PBE run on SiGe (P-6m2) finished: density = 3.802 g/cm³, mean distance to the nearest neighbour = 2.419 Å, lattice constant a = 3.946 Å, lattice constant c = 13.05 Å, mean distance from the Ge site to its 4 nearest neighbours = 2.449 Å
PBEsol run on Ba₂GaFeO₄F₂ (I4/mmm, tetragonal), at the lattice parameters of Ba₂ScGaO₄F₂ finished: net magnetic moment = 0.47 μB per atom
PBE+D3(BJ) run on platinum dibismuthide (I4/mmm, tetragonal) finished: density of states within about 0.2 eV of the Fermi level = 0.437 states/eV per atom
PBE run on MnPd2Ni (Pmm2), +5.4% shear strain between [100] and [010] finished: density of states within about 0.2 eV of the Fermi level = 1.145 states/eV per atom, mean Fermi velocity = 2.347 10⁵ m/s, spin polarisation near the Fermi level = -2.31 %, largest spin moment on one atom = 3.545 μB
HSE03 run on SnGe₃O₄ (Pm, monoclinic) finished: computed band gap = 1.43 eV
PBEsol run on nickel monoboride (P6₃/mmc, hexagonal), (0001) plane strained biaxially by +3%, remaining dimensions unchanged finished: mean distance to the nearest neighbour = 1.944 Å, shortest distance from Ni to its first shell of neighbours = 2.166 Å, longest distance from Ni to its first shell of neighbours = 2.166 Å
PBEsol run on CuScF4 (Cmmm), at 1 GPa finished: volume = 13.0 Å³ per atom
PET-OMAD-S (machine-learned potential) run on tungsten(VI) oxide (P4̄2₁m, tetragonal) finished: volume = 13.9 Å³ per atom [experiment: WO3 (P21/c): volume = 13.22 Å³/atom (diffraction)]